## Hg3Zn5S4Te4 [Pm], neutral S antisite on the Te site (site 3 of 4), 32-atom cell
HSE06 results
theoretical width of the largest electronic gap close to E_F: 0.673 eV
theoretical energy of the lowest unoccupied state relative to the highest occupied state: 0.673 eV

## W3Mo2S7Se3 [Cm], N substituting for S (site 5 of 7), 1 in 14
GFN1-xTB (tight binding) results
theoretical width of the largest electronic gap close to E_F: 1.049 eV
theoretical energy of the lowest unoccupied state relative to the highest occupied state: 0.000 eV

## zinc tungstate (ZnWO4) [P2/c], Cu substituting for W, 1 in 4
SOGGA results
theoretical width of the largest electronic gap close to E_F: 2.163 eV
theoretical energy of the lowest unoccupied state relative to the highest occupied state: 0.000 eV

## Cd3Zn4O7 [Cm], neutral O-site vacancy (site 4 of 7), 28-atom cell
DD-r²SCANH results
theoretical width of the largest electronic gap close to E_F: 2.180 eV
theoretical energy of the lowest unoccupied state relative to the highest occupied state: 2.180 eV

## SnGaF5 [C2/c], Tl substituting for Sn, 1 in 4
AM05 results
theoretical width of the largest electronic gap close to E_F: 2.549 eV
theoretical energy of the lowest unoccupied state relative to the highest occupied state: 0.246 eV

## HfSn2S3Se3 [P3m1], Te substituting for S (site 2 of 3), 1 in 12
HSE06+D3(BJ) results
theoretical width of the largest electronic gap close to E_F: 1.301 eV
theoretical energy of the lowest unoccupied state relative to the highest occupied state: 1.301 eV

## Cs2Hg3I8 [P1], Tl substituting for Cs, 1 in 4
HSE12s results
theoretical width of the largest electronic gap close to E_F: 2.747 eV
theoretical energy of the lowest unoccupied state relative to the highest occupied state: 2.747 eV

## CdZnSSe [Pm], neutral S vacancy (site 4 of 4), 32-atom cell
HSE06 results
theoretical width of the largest electronic gap close to E_F: 1.789 eV
theoretical energy of the lowest unoccupied state relative to the highest occupied state: 1.789 eV
lab value: Cd0.5Zn0.5S0.5Se0.5 (wurtzite, P63mc): band gap 2.43 eV (film, 300 K, optical transmission)